Within DFT (PBEsol), AsBIn2P2 (space group No. 119) is found to have a C44 of 38.01 GPa, a Poisson's ratio νH in the Hill approximation of 0.322, a HV (empirical estimate) of 4.880 GPa, a vL (polycrystal) of 4.951 km s⁻¹, an isotropic aggregate VS of 2.539 km s⁻¹ and a θD^el of 307.7 K. CdAg (space group Pm-3m) was studied in r²SCAN+rVV10, where its electronic density of states near the Fermi level (within about 0.2 eV) equals 0.242 states/eV per atom, its mean carrier speed at the Fermi energy equals 15.16 10⁵ m/s, its Hill-averaged shear modulus GH equals 22.71 GPa, its VRH-averaged elastic modulus E equals 63.17 GPa, its C11 equals 101.6 GPa and its C12 equals 93.75 GPa. HfVN2 (space group P-6m2) was studied in PET-MAD-S 1.6 (machine-learned potential), where its formation energy per atom equals -1.52 eV atom⁻¹. spinel ZnCr2S4 (space group Fd-3m) was studied in PET-OMat-S (machine-learned potential), where its V/N equals 18.1 Å³ per atom. Measurements on it find a volume of 17.78 Å³/atom (diffraction). Cd6S5Se (space group No. 156) was studied in DFT (PBE), where its lowest zone-center optical phonon frequency (negative if imaginary) equals 24.52 cm^-1. Within GFN1-xTB (tight binding), Ge3Si5 (space group No. 156) (-0.5% (0001) biaxial strain) is found to have a V/N of 22.7 Å³ per atom. S5Sb4Se (space group No. 11) was studied in PBE0@PBE, where its calculated E_gap equals 2.22 eV. SeTe3W2 (space group No. 6) was studied in DFT (LDA), where its electronic density of states near the Fermi level (within about 0.4 eV) equals 0.279 states/eV per atom. VNi2 (space group I4/mmm) (on the lattice of TaNi2) was studied in PET-OMat-S (machine-learned potential), where its lowest zone-center optical phonon frequency (negative if imaginary) equals 144.1 cm^-1. Within DFT (PBE), Ge2LuO6Ta (space group No. 123) is found to have a calculated E_gap of 0.16 eV. Within r²SCAN+rVV10, CNbSY (space group No. 160) (pressurized to 1.5 GPa) is found to have an electronic density of states near the Fermi level (within about 0.2 eV) of 0.245 states/eV per atom and a mean carrier speed at the Fermi energy of 3.260 10⁵ m/s. Within bond-order (force field), zinc blende cadmium(II) telluride (space group No. 216) (under uniaxial strain of -1.2% in the [110] direction) is found to have a ΔE vs. the undeformed cell of 0.674 meV atom⁻¹ and a uniaxial tensile stress (negative in compression) of -0.523 GPa. cuprite-type disilver oxide (space group No. 224) was studied in DFT (r2SCAN) (remark: doubtful: the gap is so narrow that the bands may be inverted), where its average electron effective mass equals 0.52 m0. Experiment gives it an electron mass of 0.7 m_e. Within MS2, N3Nb2Zr (space group No. 164) is found to have an electronic density of states near the Fermi level (within about 0.2 eV) of 0.418 states/eV per atom. Within PET-MAD-S 1.6 (machine-learned potential), Ni2SiTeY2 (space group No. 160) (-3% (0001) biaxial strain) is found to have a V/N of 19.5 Å³ per atom. Within MACE-MPA-0+D3(BJ) (machine-learned potential), Cu3NbO4 (space group No. 215) is found to have a lowest zone-center optical phonon frequency (negative if imaginary) of -109.8 cm^-1. Within r²SCAN0+D4, Mg3S2Se (space group No. 156) is found to have a calculated E_gap of 4.64 eV. shandite-type Pb2Pd3S2 (under uniaxial strain of -1% in the [11-20] direction) was studied in DFT (PBEsol), where its mean transverse strain ε_trans equals 0.346 %. CrFe8W3 (space group No. 156) was studied in DFT (PBE) (remark: doubtful), where its magnetic moment equals 0.38 μB/atom. GaInSb2 (space group No. 8) (P1 ordered phase) was studied in DFT (r2SCAN), where its formation energy per atom equals -0.22 eV atom⁻¹. Within LDA+SOC, C15 HfZn2 is found to have an electronic density of states near the Fermi level (within about 0.2 eV) of 1.158 states/eV per atom. Within PBE+D3(BJ), S3SeW2 (space group No. 156) is found to have a lowest zone-center optical phonon frequency (negative if imaginary) of 20.00 cm^-1. C3GePb4 (space group No. 38) (under uniaxial strain of -1% in the [001] direction) was studied in DFT (PBEsol), where its cell parameter a equals 3.850 Å, its lattice constant b equals 7.983 Å, its lattice parameter c equals 11.19 Å, its density equals 9.056 g/cm^3, its mean NN distance equals 2.352 Å and its shortest Ge–neighbor distance in the first coordination shell equals 2.594 Å. Ge2Ga2O5 (space group P-3m1) was studied in DFT (LDA), where its V/N equals 11.3 Å³ per atom.